Calculations on GaAlBN3 in P-3m1 with rVV10 yield a mean electron effective mass of 0.33 m_e.

With PBEsol, we obtain for Cs2SrV4O12 in P4/mmm (-3% uniaxial strain along [001]) a mean electron effective mass of 2.17 m_e.

Calculations on an ultrathin sheet of WS2 (-1% biaxial strain in its plane) with PBEsol yield a mean electron effective mass of 0.63 m_e.

With GLLB-SC, we obtain for Ga3AlO6 in Cm (+1.5% uniaxial strain along [001]) a mean electron effective mass of 0.32 m_e.

Calculations on Na4TeO5 in P-1 (-3.6% biaxial strain in the (100) plane) with PBE yield a mean electron effective mass of 0.44 m_e.

Calculations on BaSrTi2O6 in R3m (+2% biaxial strain in the (0001) plane, other dimensions held) with PBEsol yield a mean electron effective mass of 1.16 m_e.

With PBE, we obtain for Y2Al2BN5 in R3m (on the lattice of Sc2Al2BN5) a mean electron effective mass of 0.27 m_e.

With PBE, we obtain for BVO4 in I-4 (at 6 GPa) a mean electron effective mass of 2.89 m_e.

Calculations on SiGe5N8 in Pm with r2SCAN yield a mean electron effective mass of 0.29 m_e.

Calculations on LaTaO4 in Cmmm with LDA yield a mean electron effective mass of 0.80 m_e.

With LDA, we obtain for Cd2Zn3SeTe4 in R3m (-0.8% uniaxial strain along [1-100]) a mean electron effective mass of 0.06 m_e.

With r2SCAN+D3(BJ)-ATM, we obtain for SrCaZrTiO6 in P-42c (+2% uniaxial strain along [001], other dimensions held) (remark: doubtful) a mean electron effective mass of 1.31 m_e.

With r2SCAN+rVV10, we obtain for NaH2As3O9 in P-1 (+1% biaxial strain in the (001) plane) a mean electron effective mass of 0.52 m_e.

In experiments on ZnS (F-43m), the electron mass is 0.2 m_e (infrared cyclotron resonance in pulsed fields). With r2SCAN, we obtain for zinc-blende ZnS in F-43m a mean electron effective mass of 0.19 m_e.

With PBEsol, we obtain for CdZnW2O8 in P2 (+1.5% shear strain between [001] and [010]) a mean electron effective mass of 1.89 m_e.

Calculations on K3GaP2 in C2/c with PBE yield a mean electron effective mass of 0.34 m_e.

With PBEsol, we obtain for Pb2SeS in P-4m2 (remark: doubtful: the gap is so narrow that the bands may be inverted) a mean electron effective mass of 0.44 m_e.

With LDA, we obtain for Ga2Al3As5 in R3m (-4.5% biaxial strain in the (10-10) plane) a mean electron effective mass of 0.12 m_e.

Calculations on Pb2HfSnO6 in P4/mmm with LDA yield a mean electron effective mass of 0.28 m_e.

Calculations on Mo2S3Te in P3m1 (-4.5% biaxial strain in the (0001) plane, other dimensions held) with PBE+D3(BJ) (remark: doubtful: the gap is so narrow that the bands may be inverted) yield a mean electron effective mass of 0.46 m_e.

Calculations on SnSiO4 in P21 with RPBE yield a mean electron effective mass of 0.58 m_e.

With PBEsol, we obtain for Ga2AlN3 in P3m1 (-3% uniaxial strain along [11-20], other dimensions held) a mean electron effective mass of 0.24 m_e.

With PBEsol, we obtain for beta-GaAlO3 in C2/m a mean electron effective mass of 0.31 m_e.

Calculations on α-AsS (+1.8% shear strain between [010] and [001]) with LDA yield a mean electron effective mass of 0.79 m_e.

Calculations on B6P5N in Cm (+4.5% shear strain between [100] and [010]) with PBEsol yield a mean electron effective mass of 0.36 m_e.

With PBE, we obtain for K2AgBi in Cmcm (+1.5% uniaxial strain along [100], other dimensions held) a mean electron effective mass of 0.16 m_e.

With PBEsol+D3(BJ), we obtain for CdHgBr4 in P-4m2 a mean electron effective mass of 0.24 m_e.

With PBEsol, we obtain for MgLaYO4 in I4mm (at 2 GPa) a mean electron effective mass of 0.53 m_e.

Calculations on an ultrathin sheet of Ga6Se5S with PBE yield a mean electron effective mass of 0.17 m_e.

With r2SCAN, we obtain for Si6GeC5 in P31m (+3% uniaxial strain along [11-20]) a mean electron effective mass of 0.32 m_e.

With PBEsol, we obtain for Cd2V2O7 in C2/m (-2.4% biaxial strain in the (001) plane) (remark: doubtful) a mean electron effective mass of 1.57 m_e.

In the lab, SiO2 (amorphous) shows an electron mass of 0.5 m_e (film, tunnelling effective mass, thermally grown thin oxide, Fowler-Nordheim tunnelling). Calculations on α-cristobalite SiO2 in P4_12_12 (+1.2% uniaxial strain along [100]) with PBEsol yield a mean electron effective mass of 0.55 m_e.